DFT results

formula & symmetry & case & functional & remark & result & expt. \\
\hline
TaV2MoO6 & R3 & +0.8% biaxial strain in the (0001) plane & DFT (PBEsol) & - & largest spin moment on one atom 1.354 μB & - \\
Cr$_2$Cu$_2$S$_5$Sr$_2$Te & Pm, monoclinic & - & hybrid DFT (HSE06) & - & largest spin moment on one atom 3.117 μB & - \\
ClFeMoO$_4$ & P4/nmm, tetragonal & - & vdW-DF-C09 & - & largest spin moment on one atom 3.832 μB & - \\
FGdS & P4/nmm, tetragonal & - & hybrid DFT (HSE06) & - & largest spin moment on one atom 6.861 μB & - \\
Cr$_3$Se$_4$ & P$\bar{1}$, triclinic & - & HISS & - & largest spin moment on one atom 3.357 μB & Cr3Se4 (C2/m): ordered moment = 4 μB (for Cr, 4.2 K, Cr I site) \\
EuO$_6$SrTi$_2$ & I$\bar{4}$2m, tetragonal & - & hybrid DFT (HSE06) & - & largest spin moment on one atom 6.625 μB & - \\
MnS$_6$Y$_2$Zr & R3, rhombohedral & biaxially strained by +0.8% in the (10$\bar{1}$0) plane & DFT (PBEsol) & - & largest spin moment on one atom 4.169 μB; energy relative to the unstrained cell 0.720 meV/atom; mean in-plane stress, positive in tension 0.709 GPa & - \\
CuTe$_2$V & P2$_1$/m, monoclinic & all spins aligned parallel & DFT (PBEsol) & - & largest spin moment on one atom 1.877 μB; density of states within about 0.4 eV of the Fermi level 0.461 states/eV per atom; spin polarisation near the Fermi level 36.41 % & - \\
cubic perovskite F$_3$KNi & - & biaxially strained by +1.5% in the (001) plane & TPSS & - & largest spin moment on one atom 1.615 μB & unstrained F3KNi (perovskite, Pm-3m): ordered moment = 1.9 μB (for Ni, neutron diffraction) \\
AlBMnO$_6$Sn & R3, rhombohedral & fixed HgAlBSnO$_6$ cell & DFT (PBEsol) & - & largest spin moment on one atom 4.349 μB & - \\
CrRbS$_2$ & C2/c, monoclinic & - & DFT (PBEsol) & - & largest spin moment on one atom 1.186 μB & - \\
P3-NaS$_2$V & - & - & SCAN & not the ground state & largest spin moment on one atom 1.850 μB & - \\
Ag$_7$Cr & I4/mmm, tetragonal & - & DFT (PBEsol) & not the ground state & largest spin moment on one atom 3.755 μB & - \\
LaO$_6$OsRa$_2$ & Fm$\bar{3}$m, cubic & biaxially strained by +3% in the (001) plane & MS1 & - & largest spin moment on one atom 2.112 μB; median energy of the optical transitions 7.071 eV; energy relative to the unstrained cell 22.41 meV/atom; mean in-plane stress, positive in tension 7.101 GPa & - \\
LaMnO$_6$Sb & P312, trigonal & biaxially strained by -1% in the (0001) plane & DFT (PBEsol) & - & largest spin moment on one atom 2.684 μB; magnetocrystalline anisotropy (positive for an easy axis) -0.002 meV/atom; magnetocrystalline anisotropy per volume (positive for an easy axis) -0.019 MJ/m³; orbital moment of the most magnetic element -0.022 μB; energy relative to the unstrained cell 2.397 meV/atom; mean in-plane stress, positive in tension -2.867 GPa & - \\
NbO$_6$TaV & P4$_2$nm, tetragonal & - & hybrid DFT (HSE06) & not the ground state & largest spin moment on one atom 2.476 μB & - \\
CuO$_8$P$_2$Zn$_2$ & P$\bar{1}$, triclinic & biaxially strained by -3.6% in the (100) plane & GAM & - & largest spin moment on one atom 0.576 μB & - \\
CdMn$_3$Se$_2$Te$_2$ & R3m, rhombohedral & - & DFT (r2SCAN) & not the ground state & largest spin moment on one atom 4.587 μB & - \\
gamma-MnS & - & at 1.5 GPa & HSE12s & not the ground state & largest spin moment on one atom 4.566 μB & MnS (wurtzite, P63mc) at ambient pressure: ordered moment = 5 μB (for Mn) \\
F$_5$MnRb$_2$ & P4/mmm, tetragonal & - & rSCAN & - & largest spin moment on one atom 3.724 μB & ordered moment = 3.3 μB (for Mn, give or take 0.1, by neutron diffraction, on a powder) \\
MnO$_8$Sc$_2$Te & Cmmm, orthorhombic & spins antiparallel between neighbouring (110) planes & hybrid DFT (HSE06) & - & largest spin moment on one atom 3.012 μB; median energy of the optical transitions 7.837 eV & - \\
Cr$_2$MnSe$_6$Si & R3, rhombohedral & biaxially strained by +1% in the (0001) plane & MS-PBEl & - & largest spin moment on one atom 4.366 μB & - \\
BaFeLaO$_6$Sn & Pc, monoclinic & spins antiparallel between neighbouring (001) planes & AM05+U & - & largest spin moment on one atom 4.333 μB & - \\
O & P4$_2$/mnm, tetragonal & - & r²SCAN+D3(BJ) & - & largest spin moment on one atom 0.832 μB; median energy of the optical transitions 15.07 eV & - \\
BiCu$_2$NdO$_2$Se$_2$ & P4mm, tetragonal & - & r²SCAN+SOC & - & largest spin moment on one atom 2.791 μB; largest orbital moment on one atom, in size 0.709 μB & - \\
1T-VSe2 & P-3m1 & at 1.5 GPa & HSEsol & - & largest spin moment on one atom 1.392 μB & - \\
Cr$_4$MoO$_{15}$Sr$_5$ & P1, triclinic & - & PBE+U & - & largest spin moment on one atom 2.830 μB & - \\
Lu4Sc2CoO12 & P1 & - & HSE12s & - & largest spin moment on one atom 2.516 μB & - \\
MnNiO$_8$Sb$_2$ & Cmmm, orthorhombic & - & DFT (PBEsol) & - & largest spin moment on one atom 2.743 μB & - \\
S$_2$VZr & Pmma, orthorhombic & fixed ZrTiS$_2$ cell & hybrid DFT (HSE06) & - & largest spin moment on one atom 2.248 μB & - \\
PtNO2F6 & Cmmm & - & HSE06+D3(BJ) & - & largest spin moment on one atom 0.571 μB & - \\
U3O8 & Cmmm & started as C222 & PBEsol+U+SOC & - & largest spin moment on one atom 0.802 μB; largest orbital moment on one atom, in size 1.272 μB & - \\